{"compound": "monoclinic W3MoSi8 (tungsten molybdenum silicide)", "space_group": "C2/m", "system": "-1.5% uniaxial strain along [010]", "method": "PBE", "electronic density of states near the Fermi level (within about 0.4 eV) [states/eV per atom]": 0.134}
{"compound": "Cs2MnTe2", "space_group": "Ibam", "system": "-4.5% uniaxial strain along [010]", "method": "PBEsol", "calculated E_g [eV]": 0.78}
{"compound": "BiSbSc2Se4Te2", "system": "2D slab, -2% biaxial strain in its plane", "method": "PET-OMat-S (machine-learned potential)", "strain energy [meV per atom]": 6.820, "avg. in-plane σ_2D (tension > 0) [N/m]": -1.966}
{"compound": "rhombohedral C5GeSi5Sn", "space_group": "R3", "method": "PBE", "directional harmonic mean hole mass ⟨1/m_h*⟩⁻¹ [m_0]": 0.585, "G_VRH [GPa]": 126.1, "VRH-averaged elastic modulus E [GPa]": 298.9, "stiffness matrix element C11 [GPa]": 355.5, "stiffness matrix element C12 [GPa]": 87.09}
{"compound": "tetragonal Ba2AlVSe6 (barium aluminum vanadium selenide)", "space_group": "P4/mmm", "method": "PW91", "remark": "doubtful: it includes the strain energy of another functional's geometry", "ΔH_f [eV atom⁻¹]": -1.09}
{"compound": "rhombohedral ScAlO3 (scandium aluminum oxide)", "space_group": "R32", "system": "at 2 GPa", "method": "LDA", "calculated E_g [eV]": 4.32}
{"compound": "tetragonal Ni9Al3C (nickel aluminum carbide)", "space_group": "P4/mmm", "system": "on the lattice of Ni9Ga3C", "method": "PBE", "electronic density of states near the Fermi level (within about 0.4 eV) [states/eV per atom]": 0.651}
{"compound": "cubic Co-Pt compound CoPt", "space_group": "Pm-3m", "method": "PBE", "ΔH_f [eV atom⁻¹]": 0.09, "observed": "CoPt (P4/mmm): formation enthalpy -26.8 kJ/mol (ordered)"}
{"compound": "rhombohedral Cs2FI", "space_group": "R-3m", "method": "PBE", "m_e* [m_0]": 0.40}
{"compound": "trigonal CdF2 (cadmium fluoride)", "space_group": "P3121", "method": "r2SCAN", "density [g/cc]": 6.432, "average nearest-neighbor distance ⟨d_NN⟩ [Å]": 2.232, "a-axis lattice constant [Å]": 5.298, "cell length c [Å]": 4.792, "min. NN distance for Cd [Å]": 2.232, "observed": "CdF2 (Fm-3m): density 6.33 g/cm³ (298 K)"}
{"compound": "rhombohedral AgVP2 (silver vanadium phosphide)", "space_group": "R-3m", "method": "PBEsol", "density [g/cc]": 6.248, "average nearest-neighbor distance ⟨d_NN⟩ [Å]": 2.482, "a-axis lattice constant [Å]": 2.945, "cell length c [Å]": 23.44, "average distance from the V site to its 6 nearest neighbors [Å]": 2.367}
{"compound": "Ba3O2S", "space_group": "I4/mmm", "method": "HSE06@PBE", "calculated E_g [eV]": 3.12}
{"compound": "H2MnO2", "system": "2D slab, +2% biaxial strain in its plane", "method": "r2SCAN", "net magnetization [μB/atom]": 1.00}
{"compound": "rhombohedral ScAl2InO6 (scandium aluminum indium oxide)", "space_group": "R3", "method": "PBE", "m_e* [m_0]": 0.40}
{"compound": "rhombohedral Co-Ni-Al compound CoNi2Al", "space_group": "R-3m", "method": "PET-OMat-S (machine-learned potential)", "stiffness matrix element C44 [GPa]": 71.68, "Poisson's ratio from the Hill-averaged bulk and shear moduli": 0.308, "polycrystalline longitudinal elastic wave velocity v_l [km s⁻¹]": 6.052, "speed of sound (shear waves, polycrystal) [km s⁻¹]": 3.185, "elastic-constant Debye temperature T_D [K]": 468.6}
{"compound": "cubic Al4N3P", "space_group": "P-43m", "method": "r2SCAN+SOC", "frequency of the lowest Γ-point optical mode (negative values denote imaginary frequencies) [cm^-1]": 254.6}
{"compound": "trigonal C5GeSi4Sn2", "space_group": "P3m1", "system": "+1% biaxial strain in the (0001) plane", "method": "rev-vdW-DF2", "a-axis lattice constant [Å]": 3.205, "cell length c [Å]": 19.16, "density [g/cc]": 4.700, "average nearest-neighbor distance ⟨d_NN⟩ [Å]": 2.000, "shortest Sn–neighbor distance in the first coordination shell [Å]": 2.076, "maximum first-shell bond length around tin [Å]": 2.287}
{"compound": "Ni3Sb", "space_group": "Pm-3m", "method": "PBEsol", "remark": "without LO-TO splitting", "ω_max(Γ) [cm^-1]": 254}
{"compound": "tetragonal Ca2FeTaO6 (calcium iron tantalum oxide)", "space_group": "I4/m", "method": "RPBE", "remark": "not the ground state", "highest spin moment of any atom [μ_B]": 3.996}
{"compound": "tetragonal ScZnTlC2 (scandium zinc thallium carbide)", "space_group": "P-4m2", "method": "r2SCAN", "remark": "doubtful: it includes the strain energy of another functional's geometry", "ΔH_f [eV atom⁻¹]": 0.62}
{"compound": "Hg2SnSe2Te", "space_group": "I4/mmm", "method": "MACE-MPA-0 (machine-learned potential)", "G_VRH [GPa]": 16.82, "VRH-averaged elastic modulus E [GPa]": 45.34, "stiffness matrix element C11 [GPa]": 66.31, "stiffness matrix element C12 [GPa]": 38.77, "stiffness matrix element C13 [GPa]": 38.89, "stiffness matrix element C33 [GPa]": 82.77}
{"compound": "trigonal MgCo7O8 (magnesium cobalt oxide)", "space_group": "P3m1", "system": "+1.5% uniaxial strain along [0001]", "method": "PBE", "remark": "not the ground state", "V/N [Å³ per atom]": 11.9}
{"compound": "tetragonal Y-Ru-Al compound YRu4Al8", "space_group": "I4/mmm", "method": "PET-OMat-S (machine-learned potential)", "V/N [Å³ per atom]": 16.0}
{"compound": "tetragonal GeHfO4", "space_group": "P4/nbm", "method": "PBEsol", "remark": "doubtful", "m_e* [m_0]": 0.54}
{"compound": "hexagonal Cd2ZnO3 (cadmium zinc oxide)", "space_group": "P-6m2", "method": "SevenNet-0 (machine-learned potential)", "V/N [Å³ per atom]": 14.8}
{"compound": "trigonal Ge3Si2Sn7", "space_group": "P3m1", "method": "PBE", "V/N [Å³ per atom]": 30.4}
{"compound": "orthorhombic AgSScTe", "space_group": "Pmm2", "method": "GW (G0W0@PBE)", "calculated E_g^dir [eV]": 1.113}
{"compound": "hexagonal B2C2Cd3Si3", "space_group": "P-6m2", "method": "PBE", "ΔH_f [eV atom⁻¹]": 0.74}
{"compound": "MnS", "space_group": "R-3m", "system": "-0.8% uniaxial strain along [0001]", "method": "MACE-MPA-0 (machine-learned potential)", "V/N [Å³ per atom]": 16.7, "observed": "unstrained MnS (F-43m): volume 21.95 Å³/atom (diffraction)"}
{"compound": "sudburyite (PdSb)", "space_group": "P63/mmc", "system": "started as P63/mmc", "method": "PBE", "V/N [Å³ per atom]": 21.1, "observed": "volume 20.10 Å³/atom (diffraction)"}
{"compound": "monoclinic Sc7AlN8 (scandium aluminum nitride)", "space_group": "C2/m", "system": "+1.2% uniaxial strain along [100]", "method": "PBEsol", "V/N [Å³ per atom]": 10.9}
{"compound": "cubic MnCoNiSi (manganese cobalt nickel silicide)", "space_group": "F-43m", "method": "SevenNet-l3i5 (machine-learned potential)", "V/N [Å³ per atom]": 11.3}